Formula & Space group & Case & Theory & Remark & Result & observed \\
\hline
In4GaAlAs6 & P1 & - & LDA & - & cell parameter a 4.171 Å; lattice constant b 8.343 Å; length of lattice vector c 9.325 Å & - \\
anti-La2O3-type Mg3Sb2 & - & neutral magnesium-site vacancy (6-fold site), 45-atom cell, Mg-rich & r2SCAN+D3(BJ) & - & E_f 2.2 eV & - \\
B11 ZrAg & P4/nmm & (001) surface, 6.5 Å film & rev-vdW-DF2 & - & electron work function 4.2 eV & - \\
defect chalcopyrite cadmium gallium telluride & - & neutral cadmium-site vacancy, 35-atom cell, from the pure elements & r2SCAN & doubtful: it includes the strain energy of another functional's geometry & E_f 2.7 eV & - \\
HfTiO4 & P21212 & (010) surface, 10.1 Å film & PBEsol & - & calculated band-gap energy 2.9 eV & HfTiO4 (orthorhombic, Pbcn): optical gap = 3.42 eV (film, as deposited, indirect allowed transition, XPS Hf:Ti 0.48:0.52, optical absorption) \\
hafnium monosilicide (HfSi) & P63/mmc & - & PBE & - & volume 20 Å3/atom & HfSi (Pnma): volume = 16.97 Å³/atom (diffraction) \\
TiSTe & P3m1 & sheet, 1 layer & LDA & doubtful & density of states within about 0.2 eV of the Fermi energy 0.395 states/eV per atom & - \\
3R-MoSSe & - & ultrathin sheet, 1 layer & PBE+D3(BJ) & - & energy of cleavage 0.6 J m-2 & - \\
AlInGa4P4As2 & Cm & (010) surface plane, 11.9 Å film & PBE & - & E_vac − E_CBM 4.3 eV & - \\
HfTi2Nb2N5 & C2/m & neutral nitrogen-site vacancy (next to 2 Hf, 1 Nb and 3 Ti), 30-atom cell & PBEsol & - & density of states within about 0.4 eV of the Fermi energy 0.423 states/eV per atom & - \\
ordered CdS0.75Se0.25 & Pmm2 & manganese-on-cadmium substitution (next to 4 S), 1 in 16 & PBE & - & total spin moment per cell 5 μB; maximum atom-resolved spin moment 4.097 μB & - \\
lead bromide (PbBr2) & Cmce & ultrathin sheet, 2 layers & rev-vdW-DF2 & - & ionization energy 7.1 eV & - \\
SnPtS4 & P2/m & - & PET-OMat-S+D3(BJ) (machine-learned potential) & - & volume 20 Å3/atom & - \\
ordered Ga0.5Al0.5N & P4/mmm & (110) surface plane, 6.2 Å film & PBEsol & - & ionization energy 4.3 eV & - \\
alpha-cristobalite germanium dioxide & P41212 & (001) surface plane, 10.8 Å film & r2SCAN & - & calculated minimum vertical band gap 2.817 eV & bulk GeO2 (rutile, P42/mnm): band gap = 4.68 eV \\
Zr2SiGe3 & Cm & - & MACE-MPA-0 (machine-learned potential) & - & E_f -0.6 eV atom⁻¹ & - \\